{"formula": "Zn2Ga4O7F", "sg": "R3m", "case": "(10-11) surface", "xc": "DFT (r2SCAN)", "surface energy [J/m²]": 0.11}
{"formula": "tetragonal W5Al12N13", "sg": "I-4m2", "xc": "DFT (r2SCAN)", "width of the hyperbolic range of photon energy [eV]": 0.00, "chroma C*": 9, "lightness L*": 64, "redness a*": -3, "yellowness b*": 9, "least plasma energy over polarisations [eV]": 0.00}
{"formula": "orthorhombic Cr2SiB2", "sg": "Cmmm", "xc": "DFT (PBEsol)", "resistivity at 300 K of a square wire 8 nm wide [μΩ cm]": 18.5}
{"formula": "hexagonal TiAlLa3Te7", "sg": "P63", "xc": "DFT (r2SCAN)", "shear modulus [GPa]": 20, "Young's modulus [GPa]": 50}
{"formula": "cubic IrFe", "sg": "Pm-3m", "xc": "DFT (r2SCAN)", "formation energy [eV per atom]": -0.20}
{"formula": "chalcopyrite BeSnAs2", "sg": "I-42d", "case": "temperature: 600, bands: hse06, carriers: electrons, doping: 19", "xc": "strained cells' levels (r2SCAN, without spin-orbit coupling)", "electrons' deformation potential [eV]": 1.7}
{"formula": "ZnAl2GeSb4", "sg": "I-42m", "case": "temperature: 300, mass of: Zn, mass: 200.6", "xc": "Boltzmann equation in r2SCAN, with Zn's mass set to 200.6", "share of the lattice thermal conductivity that is tunnelling between modes at 300 K by the Boltzmann equation in r2SCAN, with one element's mass changed [%]": 0.54, "share of the heat-carrying phonons' scattering that is by four-phonon collisions at 300 K by the Boltzmann equation in r2SCAN, with one element's mass changed [%]": 13.0, "free path beyond which half of the heat is carried at 300 K by the Boltzmann equation in r2SCAN, with one element's mass changed [nm]": 299.0, "lattice thermal conductivity along a at 300 K by the Boltzmann equation in r2SCAN, with one element's mass changed [W/(m K)]": 11.22, "lattice thermal conductivity along b at 300 K by the Boltzmann equation in r2SCAN, with one element's mass changed [W/(m K)]": 11.22, "lattice thermal conductivity along c at 300 K by the Boltzmann equation in r2SCAN, with one element's mass changed [W/(m K)]": 9.81}
{"formula": "VS", "sg": "P63/mmc", "xc": "DFT (r2SCAN)", "volume [Å³ per atom]": 15.7, "measured": "volume = 14.21 Å³/atom (diffraction)"}
{"formula": "spinel mercury thioindate", "xc": "hybrid DFT (HSE06)", "calculated band gap [eV]": 1.49, "measured": "band gap = 2.0 eV (spinel)"}
{"formula": "ZnGa2GeN4", "sg": "I-42m", "case": "temperature: 300, grain: 20", "xc": "Boltzmann equation in r2SCAN", "mean lattice thermal conductivity at 300 K by the Boltzmann equation in r2SCAN [W/(m K)]": 88.67, "lattice thermal conductivity in its worst direction at 300 K by the Boltzmann equation in r2SCAN [W/(m K)]": 87.01, "ratio of the best direction's lattice thermal conductivity to the worst's at 300 K by the Boltzmann equation in r2SCAN": 1.06, "mean width of the phonons, as a share of their frequency, at 300 K by the Boltzmann equation in r2SCAN [%]": 0.39, "share of the lattice thermal conductivity that is tunnelling between modes at 300 K by the Boltzmann equation in r2SCAN [%]": 0.20, "mean lattice thermal conductivity in r2SCAN at 300 K in grains of 20 nm [W/(m K)]": 11.1}
{"formula": "orthorhombic Sc3S4", "sg": "Cmmm", "xc": "r2SCAN, for the best-conducting or the mean polarisation", "photon energy at which transitions between bands give an ε2 of 1 for the best-conducting or the mean polarisation [eV]": 2.65, "energy of the lowest plasmon for the best-conducting or the mean polarisation [eV]": 1.40}
{"formula": "Mg2Si5N8", "sg": "Cc", "xc": "DFT (r2SCAN)", "bulk modulus [GPa]": 165}
{"formula": "Zn2(SeO3)F2", "sg": "Pnma", "xc": "Boltzmann equation in the hybrid HSE06", "share of the lattice thermal conductivity that is tunnelling between modes at 300 K by the Boltzmann equation in HSE06 [%]": 18.71, "ratio of the best direction's lattice thermal conductivity to the worst's at 300 K by the Boltzmann equation in HSE06": 1.52, "lattice thermal conductivity in its worst direction at 300 K by the Boltzmann equation in HSE06 [W/(m K)]": 2.28, "mean width of the phonons, as a share of their frequency, at 300 K by the Boltzmann equation in HSE06 [%]": 3.60, "mean lattice thermal conductivity in HSE06 at 300 K [W/(m K)]": 2.7}
{"formula": "Ag7TlSe", "sg": "I4/mmm", "xc": "r2SCAN+rVV10", "density [g/cm³]": 9.86, "energy above competing phases [meV/atom]": 16, "cohesive energy [eV/atom]": 3.11, "states at Fermi level [per eV per atom]": 0.19}
{"formula": "Mo2Si5", "sg": "I4/mmm", "xc": "DFT (PBEsol)", "calculated band gap [eV]": 0.00}
{"formula": "monoclinic Sc5Y10TlK14S30", "sg": "C2", "xc": "DFT (r2SCAN)", "density [g/cm³]": 3.14, "energy above competing phases [meV/atom]": 8, "cohesive energy [eV/atom]": 4.83}
{"formula": "monoclinic MoLiF4", "sg": "P21/c", "xc": "r2SCAN+U+rVV10", "bulk modulus [GPa]": 59}
{"formula": "9R-barium metasilicate", "xc": "DFT (r2SCAN)", "volume [Å³ per atom]": 11.8}
{"formula": "CsSnBi", "sg": "C2221", "case": "(111) surface", "xc": "DFT (r2SCAN)", "surface energy [J/m²]": 0.17}
{"formula": "Zn2BeO3", "sg": "Imm2", "xc": "hybrid DFT (HSE06)", "calculated band gap [eV]": 3.59}
{"formula": "hexagonal Mn3LuB2", "sg": "P6/mmm", "case": "(21-30)-oriented surface", "xc": "DFT (r2SCAN)", "surface energy [J/m²]": 2.30}
{"formula": "monoclinic La2Mo3O12 (lanthanum(III) molybdate)", "sg": "C2/c", "xc": "hybrid DFT (HSE06)", "volume [Å³ per atom]": 15.3, "measured": "volume = 15.21 Å³/atom (diffraction)"}
{"formula": "monoclinic Al4MgTe7", "sg": "C2", "xc": "HSEsol", "calculated least direct gap [eV]": 2.44, "calculated band gap with spin-orbit coupling [eV]": 2.11, "density [g/cm³]": 4.53, "energy above competing phases [meV/atom]": 8}
{"formula": "trigonal PoTe2", "sg": "P-3m1", "xc": "G0W0@r2SCAN", "lifetime of electrons at 2 eV by G0W0 [fs]": 16.5, "inelastic mean free path of electrons at 2 eV by G0W0 [nm]": 16.3, "inelastic mean free path of electrons at 5 eV by G0W0 [nm]": 6.5, "lifetime of holes at 2 eV by G0W0 [fs]": 10.5, "inelastic mean free path of holes at 2 eV by G0W0 [nm]": 9.9}